| crystal | symmetry | method | volume per atom [Å³ per atom] | lab value |
|---|---|---|---|---|
| In3GaP2As2 | Cm, no. 8 | PET-OMat-S (machine-learned potential) | 27 | - |
| SrAu2O4 | I41/a, no. 88 | MACE-MPA-0 (machine-learned potential) | 15 | volume 13.88 Å³/atom (diffraction) |
| Na3Sc3Ag6As4P2 | P321 | GGA-PBE | 20 | - |
| KAg | P4/mmm, no. 123 | r2SCAN+D4 | 32 | - |
| MnBi | P63/mmc | GGA-PBE | 23 | volume 24.50 Å³/atom (diffraction) |
| TiMo2IrO8 | P2/m, no. 10 | GGA-PBE | 11 | - |
| Ba2ZrHfO6 | Fm-3m, no. 225 | PET-MAD-S 1.6 (machine-learned potential) | 15 | - |
| MgHgTe2 | P-4m2 | GGA-PBEsol | 34 | - |
| GaAl4Sb5 | Imm2, no. 44 | GGA-PBEsol | 29 | - |
| ScIn3N4 | P-43m, no. 215 | PET-MAD-S 1.6 (machine-learned potential) | 15 | - |
| vacancy-ordered double perovskite cesium hexachlorostannate | - | rSCAN | 32 | volume 30.78 Å³/atom (diffraction) |
| Bi3Sb3Se2STe6 | Cm, no. 8 | PBE+D3(BJ) | 30 | - |
| SnSi4C5 | Imm2, no. 44 | GGA-PBE | 12 | - |
| KMgAs | P4/nmm, no. 129 | r²SCAN | 27 | - |
| Pt4AlGa7 | P-43m, no. 215 | GGA-PBEsol | 17 | - |
| In2BiP | P4mm | GGA-PBE | 28 | - |